DFT results

Sc2Ge2S5 in No. 164; r²SCAN+rVV10; formation energy: -1.24 eV/atom
BaGeSiO5 in P21/m, carriers: electrons; hybrid DFT (HSE06); electron mass in HSE06, in the lightest direction: 0.49 mₑ; electron mass in HSE06, in the heaviest direction: 0.59 mₑ; assured density-of-states mass of the electrons in HSE06: 0.51 mₑ; complexity factor of the electrons in HSE06: 1; assured complexity factor of the electrons in HSE06: 1; least vertical distance from the electrons' band to the next, near its edge, in HSE06: 0.71 eV
ordered NaIn0.4Ga0.6O2 in No. 12; DFT (r2SCAN); shear modulus: 73 GPa; Young's modulus: 183 GPa
BaCeO(O2)2 in No. 47; DFT (r2SCAN); net magnetic moment: 0.00 μB/atom
Sr2CoRuO6 in No. 12; DFT (r2SCAN); net magnetic moment: 0.00 μB/atom
Ca3Ir4Ge13 in No. 223, (110) surface; DFT (r2SCAN); surface energy: 0.99 J/m2
V2In2N in No. 166; DFT (r2SCAN); density: 7.19 g/cm³; energy above competing phases: 94 meV/atom; cohesive energy: 4.35 eV/atom; states at Fermi level: 0.25 per eV per atom
Y2Mg3N4 in No. 194; hybrid DFT (HSE06); theoretical least direct gap: 2.67 eV; theoretical band gap with spin-orbit coupling: 2.28 eV
CuF2 in No. 58; r²SCAN+rVV10; largest atomic moment: 0.78 μB; magnetisation: 0.33 T; lead of parallel spins over the best other order: 12 meV per magnetic atom; vs experimental value: CuF2 (monoclinic distorted rutile, P21/c): ordered moment 0.75 μB (for Cu, neutron powder diffraction)
Bi3InTe6 in No. 160; r²SCAN+rVV10; shear modulus: 10 GPa; Young's modulus: 27 GPa
MoIr5Pt3 in R-3m; DFT (PBEsol); net magnetic moment: 0.00 μB/atom
Li8Ba16Sc8AlSi15 in No. 1; DFT (r2SCAN) (remark: the magnetic order is undecided); net magnetic moment: 0.02 μB/atom
ThOs2P2 in No. 129, elements: metals; r²SCAN+rVV10; energy of the cheapest swap of two unlike atoms: 6.12 eV
CuNbO3 in No. 12; r²SCAN+U+rVV10; formation energy: -2.19 eV/atom
Ag2HgGeSe2S2 in No. 1; DFT (r2SCAN); net magnetic moment: 0.00 μB/atom
Mg2Pt6B in No. 225, neutral Mg vacancy defect; DFT (r2SCAN); change of the net moment by a vacancy: 0.00 μB
ordered Mg0.8Zn0.2O in No. 63; hybrid DFT (HSE06); least vertical distance from the electrons' band to the next, near its edge, in HSE06, up to 5 eV: 1.61 eV
TaRe4N3 in No. 187; DFT (r2SCAN); volume: 11.3 Å³/atom
KPdAs2 in No. 10; r²SCAN+rVV10; formation energy: -0.47 eV/atom
Mg31Zn8RuO40 in No. 83, interstitial H atom; the study of a defect (r²SCAN, against HSE06's band edges); defect's formation energy in mid-gap, under the growth that favours it: 3.12 eV
LiCuAl in No. 156; DFT (r2SCAN); shear modulus: 58 GPa
CaPt5 in No. 191, interstitial He atom; DFT (r2SCAN); binding energy of one added He atom: -1.00 eV; volume that one added He atom takes up: 2.7 Å³; change of the cell's net moment with one He atom added: 0.00 μB
Li6O2Te in No. 55, (001) surface; DD-RSH-CAM, as a correction to r²SCAN (remark: from the mean of two faces 1.5 eV apart); ionisation energy by DD-RSH-CAM at the most stable face: 5.05 eV; electron affinity by DD-RSH-CAM: 1.29 eV
Mo7TcGe8Si8 in No. 107, interstitial H atom; DFT (r2SCAN); binding energy of one added H atom: -1.21 eV; volume that one added H atom takes up: 3.7 Å³; change of the cell's net moment with one H atom added: 0.00 μB
Zn2InSbN4 in No. 31; hybrid DFT (HSE06); theoretical band gap: 1.38 eV
Sc3InO6 in No. 146, (0001) surface; DFT (r2SCAN); surface energy: 1.54 J/m2
TaGeAs in No. 129; DFT (LDA); formation energy: -0.44 eV/atom
Cs3ErAs2 in No. 49, (010) surface; DFT (r2SCAN) (remark: 4f levels left out); ionization energy: 1.61 eV
LiCa3RuO6 in R-3c, (11-20) surface; the study of adsorption in HSE06+D4 (starting from r²SCAN's structures); adsorption energy of H by HSE06+D4: -1.24 eV
CaScHf2N4 in No. 74; DFT (r2SCAN); theoretical band gap: 0.00 eV
NaGaO2 in No. 62, (001) surface; r²SCAN+rVV10; surface energy: 0.77 J/m2
LiV3Cu3 in No. 65, (010) surface; RPBE (remark: on (010), next to Cu and Li); barrier to splitting gaseous CO2 in RPBE: 0.38 eV; barrier to splitting adsorbed CO2 in RPBE: 0.83 eV; transition-state energy for splitting CO2 in RPBE: 0.38 eV